SevenNet-l3i5 (machine-learned potential) gives RbNbSe$_{3}$ (space group Amm2) a bulk modulus B$_{0}$ of 44 GPa. MACE-MPA-0 (machine-learned potential) predicts that LaLuAl$_{2}$O$_{6}$ (space group P-3m1) has a bulk modulus B$_{0}$ of 151 GPa. DFT (PBE) gives Si$_{2}$CSn (space group Pmm2) a bulk modulus B$_{0}$ of 92 GPa. rigid-ion Morse (force field) predicts that B1 zinc oxide has a bulk modulus B$_{0}$ of 191 GPa. In the lab, ZnO (Fm-3m) shows a bulk modulus of 202.5 GPa (powder, 300 K, high-pressure X-ray diffraction). PET-OMAD-S (machine-learned potential) gives ZrNb$_{3}$Si$_{4}$ (space group Pmm2) a bulk modulus B$_{0}$ of 151 GPa. PET-OMat-S (machine-learned potential) predicts that Pb$_{2}$HgTe$_{3}$ (space group Imm2) has a bulk modulus B$_{0}$ of 18 GPa. PET-OMat-S (machine-learned potential) predicts that ZrCoSi$_{2}$ (space group P4/mmm) has a bulk modulus B$_{0}$ of 133 GPa. MEAM (force field) predicts that Fe$_{2}$Co$_{3}$Ni$_{3}$ (space group P-4m2) has a bulk modulus B$_{0}$ of 200 GPa. MACE-MPA-0 (machine-learned potential) gives Li$_{2}$TaAsO$_{6}$ (space group R3) a bulk modulus B$_{0}$ of 147 GPa. PET-OMat-S+D3(BJ) (machine-learned potential) gives LiSrTiH$_{6}$ (space group F-43m) a bulk modulus B$_{0}$ of 37 GPa. AM05 gives B2 NiAl (space group Pm-3m) a bulk modulus B$_{0}$ of 176 GPa. In experiments on it, the bulk modulus is 166 GPa. DFT (PBE) predicts that Sc$_{2}$AlN$_{3}$ (space group P-3m1) has a bulk modulus B$_{0}$ of 212 GPa. GFN1-xTB (tight binding) predicts that Mo3WS8 (space group Pmm2) (remark: doubtful: it relaxed to a cell whose proportions differ from the given one's by over 8%) has a bulk modulus B$_{0}$ of 56 GPa. PET-MAD-S 1.6+D3(BJ) (machine-learned potential) predicts that In2TeSe (space group R3m) has a bulk modulus B$_{0}$ of 27 GPa. PET-OMAD-S (machine-learned potential) predicts that orthorhombic Ge₂TaZr (space group Pmmm) (same cell size and shape as ZrTaSi₂) has a bulk modulus B$_{0}$ of 188 GPa. PET-MAD-S 1.6 (machine-learned potential) gives rock-salt zirconium monoarsenide a bulk modulus B$_{0}$ of 108 GPa.